DFT results

AuCsSe3 (space group C2/c, #15); r2SCAN+rVV10; volume: 31.0 Å³/atom [experiment: volume = 31.67 Å³/atom (diffraction)]
Co2Nb4O13 (space group C2/m); PBEsol, Reuss's bound at 300 K; bulk modulus in the Reuss approximation at room temperature calculated with the PBEsol functional: 178 GPa
Hg2O8Pt3 (space group C2/m, #12), spin-restricted; r²SCAN; formation enthalpy: -0.47 eV atom⁻¹
TlTaF6 (space group Fm-3m); HSE; computed lowest direct bandgap: 6.34 eV
B3BeLi7N6 (space group C2, #5); r2SCAN+rVV10; formation enthalpy: -0.96 eV atom⁻¹
Bi2LaLi (space group P4/nmm, #129); GGA-PBE; volume: 28.6 Å³/atom
AsBeRb (space group C2/m, #12); HSE; K_HSE06: 25 GPa; shear modulus (HSE06): 13 GPa; modulus of elasticity (HSE06): 33 GPa
CeMn2Si2 (space group I4/mmm, #139); r²SCAN; crystal density: 5.78 g/cm^3; decomposition energy ΔE_d (compound minus competing phases): -75 meV per atom; cohesive energy (E_coh): 4.56 eV atom⁻¹; electronic density of states at the Fermi level N(E_F): 1.10 per eV per atom
Ni9O10 (space group P-1); r2SCAN+U; volume: 9.4 Å³/atom
Al8Mn4Nb (space group I4/mmm, #139); r²SCAN; volume: 14.6 Å³/atom
GePtSr (space group Pnma, #62); r²SCAN; computed band-gap energy: 0.00 eV
PdBr4 (space group P2/c); rev-vdW-DF2; crystal density: 5.30 g/cm^3
S4V5 (space group I4/m, #87); PBEsol+DMFT at 600 K with a fixed double counting; relative DMFT spectral weight of the magnetic ions at the poorer gap edge (taken as 0 for no gap or a gap set by a wide band): 0.0 %
Br2ISc2 (space group C2/m, #12); HSEsol; volume: 31.1 Å³/atom
sodium cyanate (space group Pnma, #62); GGA-PBE; volume: 14.6 Å³/atom
CdCl6Cs2Tc (space group Fm-3m, #225); HSE; computed lowest direct bandgap: 1.93 eV